scheelite CeVO4: calculated and measured properties

Lattice constant c: calculated: DFT (PBEsol) 11.41 Å | measured: 11.848 Å (scheelite, high-pressure form); 11.849 Å (powder X-ray diffraction); 11.848 Å (X-ray diffraction)
Lattice constant a: calculated: DFT (PBEsol) 5.113 Å | measured: 5.163 Å (powder X-ray diffraction); 5.165 Å (scheelite, high-pressure form); 5.165 Å (X-ray diffraction)